An isolated sheet of GST124 (+0.75% biaxial strain in its plane) was studied in HSE06@PBE (remark: doubtful), where its ionization energy equals 5.23 eV.
Within PBEsol, Ge2Si (space group C2/m, No. 12) (+1% biaxial strain in the (001) plane, other dimensions held) is found to have an energy difference ΔE with respect to the unstrained lattice of 2.488 meV/atom and a mean biaxial stress (tension positive) of 1.809 GPa.
Sr3V4O9 (space group C2, No. 5) was studied in PBE+U, where its highest spin magnetic moment among all atomic sites equals 1.890 μB.
Ti3VO8 (space group Cm, No. 8) was studied in MACE-MPA-0 (machine-learned potential), where its lowest optical phonon frequency at Γ (imaginary shown as negative) equals 82.29 1/cm.
MoVS2Se2 (space group P3m1, No. 156) was studied in LDA, where its DOS near EF (about ±0.2 eV) equals 0.558 states/eV per atom, its highest spin magnetic moment among all atomic sites equals 0.001 μB and its spin polarization around the Fermi energy equals -32.55 %.
KHgCl3 (space group Pm-3m, No. 221) was studied in PET-MAD-S 1.6 (machine-learned potential), where its formation energy equals -1.34 eV atom⁻¹. Experimentally, KHgCl3 (phase not stated) has a formation enthalpy of -671.1 kJ/mol.
RuNbS4 (space group P-6m2, No. 187) was studied in SCAN (remark: doubtful: it includes the strain energy of another functional's geometry), where its formation energy equals -0.73 eV atom⁻¹.
Within PBE, La3FeAl2O9 (space group P4/mmm, No. 123) (-3% uniaxial strain along [001]) (remark: doubtful: the k-mesh, or the interpolation on it, may be too coarse) is found to have a spin polarization around the Fermi energy of -67.08 % and a highest spin magnetic moment among all atomic sites of 2.105 μB.
ZnAl2ZrN4 (space group Pm) was studied in GLLB-SC, where its calculated VBM–CBM gap equals 4.14 eV.
Sc2Ga2Al3N7 (space group Cm, No. 8) was studied in PW91, where its harmonic mean of the directional hole effective masses equals 0.527 m0.
Within PBE, Ta3WMo2 (space group Amm2) is found to have a calculated VBM–CBM gap of 0.00 eV.
Within PBEsol, Cu4InGe (space group P-6m2, No. 187) is found to have a DOS near EF (about ±0.2 eV) of 0.311 states/eV per atom.
Ga3B3N5As (space group P3m1) (at 1 GPa) was studied in r²SCAN+rVV10, where its average volume per atom equals 10.0 Å^3/atom.
CoPd3Si4 (space group Pm, No. 6) (+1.2% biaxial strain in the (001) plane) was studied in PET-MAD-S 1.6 (machine-learned potential), where its energy difference ΔE with respect to the unstrained lattice equals 3.026 meV/atom and its mean biaxial stress (tension positive) equals 2.867 GPa.
Within PBE, ordered MnZr0.5Ti0.5O3 (space group R3, No. 146) is found to have an electron effective mass m* of 2.25 m0.
Within rev-vdW-DF2, ordered Cd0.4Zn0.6Se0.2Te0.8 (space group R3m, No. 160) (at 1.5 GPa) (remark: doubtful: the cell isn't fully relaxed) is found to have a calculated VBM–CBM gap of 0.42 eV.
Within PBE, wurtzite copper(I) hydride is found to have a lowest optical phonon frequency at Γ (imaginary shown as negative) of 103.0 1/cm.
Within MACE-MPA-0 (machine-learned potential), FeSi-type cobalt monogermanide is found to have an average volume per atom of 12.4 Å^3/atom.
Within PBE, FeCoPd (space group I4mm, No. 107) is found to have an average volume per atom of 13.0 Å^3/atom.
Within PBE, NbCu2 (space group P6422, No. 181) (at 3 GPa) is found to have an average volume per atom of 14.1 Å^3/atom.
Within PBE, PtAuIn2Ge2 (space group R-3m, No. 166) is found to have a DOS near EF (about ±0.2 eV) of 0.395 states/eV per atom.
Within r2SCAN, ordered CdSe0.25Te0.75 (space group P3m1, No. 156) is found to have an electron effective mass m* of 0.10 m0.
Ag11CuSn4 (space group Pmm2) (+2.4% biaxial strain in the (001) plane, other dimensions held) was studied in revTPSS (remark: doubtful: the k-mesh, or the interpolation on it, may be too coarse), where its DOS near EF (about ±0.4 eV) equals 0.262 states/eV per atom.
Within PBEsol, Se2MoO9 (space group Cmmm, No. 65) (at 6 GPa) is found to have a distance from selenium to the furthest atom in its first coordination sphere of 1.820 angstrom and a ΔV/V of -4.249 %.
Au3As (space group Pm-3m, No. 221) was studied in PBE+D3 (remark: doubtful), where its ⟨vF⟩ equals 8.964 10⁵ m/s.
Cd2ZnTe3 (space group Cm, No. 8) (+0.5% uniaxial strain along [001]) was studied in Stillinger-Weber (force field), where its average volume per atom equals 32.1 Å^3/atom.
Within LDA, ZrSnS4 (space group P-3m1, No. 164) is found to have an electron effective mass m* of 0.47 m0.
Within PBE, niobium phosphide (space group I41md, No. 109) (+1.5% biaxial strain in the (110) plane) is found to have a lattice constant a of 3.358 angstrom, a c of 11.61 angstrom, a crystallographic density Dx of 6.291 g/cm³, a mean nearest-neighbour distance of 2.540 angstrom, a d_min(P–first shell) of 2.540 angstrom and a distance from phosphorus to the furthest atom in its first coordination sphere of 2.587 angstrom. Measurements on unstrained NbP (I41md) find a = 3.331, c = 11.365 Å. Measurements on unstrained NbP (β, I41md) find a density of 6.48 g/cm³.
ordered GaP0.75As0.25 (space group Cm, No. 8) (+3% uniaxial strain along [010], other dimensions held) was studied in revPBE+D3(BJ), where its harmonic mean of the directional hole effective masses equals 0.189 m0.
CdPbO2 (space group P4mm) was studied in LDA, where its average volume per atom equals 16.2 Å^3/atom.
Within optB88-vdW, IrRh (space group Pmmm, No. 47) (-1% uniaxial strain along [001]) is found to have a calculated VBM–CBM gap of 0.00 eV.
Within PBEsol, HfNbCN (space group R3m, No. 160) (-1.5% uniaxial strain along [0001]) is found to have an average volume per atom of 11.2 Å^3/atom.